We ran r²SCAN on RuCo₃Ni (space group R3m) and found that its mean atomic volume is 11.5 Å3/atom.
We ran PBEsol on Al5P4Bi (space group I-4) and found that its mean atomic volume is 22.2 Å3/atom.
When ordered Hf₀.₃₇₅Zr₀.₆₂₅Si (space group Pm) is calculated with PBE, the mean atomic volume is 17.5 Å3/atom.
We ran r²SCAN on aluminium oxide (Al₂O₃) (space group P4̄m2) and found that its mean atomic volume is 10.1 Å3/atom. When Al2O3 (R-3c) is measured, the volume is 8.48 Å³/atom (diffraction).
We ran PET-OMAD-S+D3(BJ) (machine-learned potential) on TiSn₃S₅Se₃ (space group P3m1) (uniaxial [11̄00] strain of +1.2%) and found that its mean atomic volume is 21.3 Å3/atom.
When tungsten monophosphide (WP) (space group P6̄m2) is calculated with MACE-MPA-0 (machine-learned potential), the mean atomic volume is 14.4 Å3/atom. When WP (Pnma) is measured, the volume is 14.39 Å³/atom (diffraction).
When YNbO4 (space group P-4m2) (at 8 GPa) is calculated with MACE-MPA-0 (machine-learned potential), the mean atomic volume is 11.3 Å3/atom. Experiment gives YNbO4 (C2/c) at ambient pressure a volume of 12.36 Å³/atom (diffraction).
When In₄Te₂SeS (space group P3m1) (biaxial ε_∥ = -0.5%, (0001) plane) is calculated with CHGNet 0.3.0+D3(BJ) (machine-learned potential) (remark: doubtful: it relaxed to a cell whose proportions differ from the given one's by over 8%), the mean atomic volume is 30.9 Å3/atom.
We ran PBEsol on BaYMn2O5 (space group P4/mmm) (spins alternating (001) planes) and found that its mean atomic volume is 12.4 Å3/atom. As measured, BaYMn2O5 (P4/nmm) has a volume of 13.08 Å³/atom (diffraction).
When SrCaZr₂O₆ (space group Cmmm) is calculated with PBE, the mean atomic volume is 13.8 Å3/atom.
When ordered Si₀.₅Ge₀.₁₂₅Sn₀.₃₇₅ (space group Cm) (biaxial ε_∥ = -4.5%, (001) plane) is calculated with SevenNet-0 (machine-learned potential) (remark: doubtful: it relaxed to a cell whose proportions differ from the given one's by over 8%), the mean atomic volume is 24.7 Å3/atom.
When V (space group Im-3m) is calculated with LDA, the mean atomic volume is 12.6 Å3/atom. As measured, it has a volume of 13.82 Å³/atom (diffraction).
We ran PBEsol on Sn₃GeSi₂N₈ (space group Pm) and found that its mean atomic volume is 13.4 Å3/atom.
We ran PBEsol on ordered Si₀.₅Ge₀.₅ (space group I4̄m2) and found that its mean atomic volume is 16.7 Å3/atom.
We ran GFN1-xTB (tight binding) on Al₃PAs₂ (space group Imm2) and found that its mean atomic volume is 21.5 Å3/atom.
We ran PBE on Pb₂TiSiO₆ (space group P4/mmm) (at 7.5 GPa) and found that its mean atomic volume is 11.1 Å3/atom.